{"formula": "PrHS", "sg": "P63/mmc", "xc": "r²SCAN", "atomic volume [Å³/atom]": 17.5}
{"formula": "CuLi7Te2O10", "sg": "P-1", "xc": "r²SCAN", "atomic volume [Å³/atom]": 9.7}
{"formula": "DyNi4Si", "sg": "Cmmm", "xc": "r²SCAN", "atomic volume [Å³/atom]": 13.2}
{"formula": "SrGa6Al6O19", "sg": "P63/mmc", "xc": "r²SCAN", "atomic volume [Å³/atom]": 9.8}
{"formula": "PaYC3", "sg": "P4/mmm", "xc": "r²SCAN", "atomic volume [Å³/atom]": 15.2}
{"formula": "Zr9O10", "sg": "C2", "xc": "r²SCAN", "atomic volume [Å³/atom]": 12.5}
{"formula": "rhombohedral LaAlO3", "sg": "R-3c", "observed": "volume = 11.05 Å³/atom (diffraction)", "xc": "GGA-PBEsol", "atomic volume [Å³/atom]": 10.8}
{"formula": "WV2C2", "sg": "P63mc", "xc": "r²SCAN", "atomic volume [Å³/atom]": 10.7}
{"formula": "Cd2BaP2", "sg": "P-3m1", "xc": "r2SCAN+rVV10", "atomic volume [Å³/atom]": 25.3}
{"formula": "Ca2PbTiO6", "sg": "Pmn21", "xc": "GGA-PBEsol", "atomic volume [Å³/atom]": 12.3}
{"formula": "wurtzite-derived BeSiN2", "observed": "volume = 8.36 Å³/atom (diffraction)", "xc": "r²SCAN", "atomic volume [Å³/atom]": 8.3}
{"formula": "Ga12SrO19 magnetoplumbite", "xc": "r²SCAN", "atomic volume [Å³/atom]": 10.4}
{"formula": "Pt2YO4", "sg": "I41/a", "xc": "r²SCAN", "atomic volume [Å³/atom]": 12.0}
{"formula": "Ti2Ga2O7", "sg": "C2/m", "xc": "r²SCAN", "atomic volume [Å³/atom]": 11.8}
{"formula": "Ta6CN2", "sg": "P312", "xc": "rev-vdW-DF2", "atomic volume [Å³/atom]": 13.4}
{"formula": "AlZnMgNaS4", "sg": "I-4", "xc": "r²SCAN", "atomic volume [Å³/atom]": 21.9}
{"formula": "Rh2Co2Fe3Mn", "sg": "Pn-3m", "xc": "r²SCAN", "atomic volume [Å³/atom]": 12.7}
{"formula": "HfPbCa2O6", "sg": "P21/m", "xc": "GGA-PBEsol", "atomic volume [Å³/atom]": 13.0}
{"formula": "Cr5B6", "sg": "Cmmm", "xc": "GGA-PBEsol", "atomic volume [Å³/atom]": 7.9}
{"formula": "TeO3", "sg": "Pnnm", "observed": "TeO3 (R-3c): volume = 11.35 Å³/atom (diffraction)", "xc": "r2SCAN+rVV10", "atomic volume [Å³/atom]": 11.7}
{"formula": "ordered InBr0.5Cl0.5", "sg": "Amm2", "xc": "r2SCAN+rVV10", "atomic volume [Å³/atom]": 29.7}
{"formula": "Y2O2(O2)", "sg": "P21/c", "xc": "r²SCAN", "atomic volume [Å³/atom]": 12.9}
{"formula": "FeMnV2", "sg": "Fm-3m", "case": "spin polarization neglected", "xc": "r²SCAN", "atomic volume [Å³/atom]": 11.5}
{"formula": "AlNi3", "sg": "Fm-3m", "xc": "r²SCAN", "atomic volume [Å³/atom]": 11.0}
{"formula": "ZnIrY", "sg": "P-62m", "xc": "r²SCAN", "atomic volume [Å³/atom]": 18.9}
{"formula": "TiNi9Ge2", "sg": "P-3m1", "xc": "r²SCAN", "atomic volume [Å³/atom]": 11.1}
{"formula": "D024 Al3Dy", "xc": "r²SCAN", "atomic volume [Å³/atom]": 19.1}
{"formula": "ordered In0.5Ga1.5O3", "sg": "P-1", "xc": "r²SCAN", "atomic volume [Å³/atom]": 11.4}
{"formula": "Hf4In3O12", "sg": "R3", "xc": "GGA-PBEsol", "atomic volume [Å³/atom]": 12.3}
{"formula": "Ti2ZrGaBiPb3O12", "sg": "P42mc", "xc": "r²SCAN", "atomic volume [Å³/atom]": 13.3}
{"formula": "Ru2YSi2", "sg": "I4/mmm", "xc": "GGA-PBEsol", "atomic volume [Å³/atom]": 16.3}
{"formula": "In2Cd8Tl3Te5F11", "sg": "P-4m2", "xc": "r2SCAN+rVV10", "atomic volume [Å³/atom]": 22.5}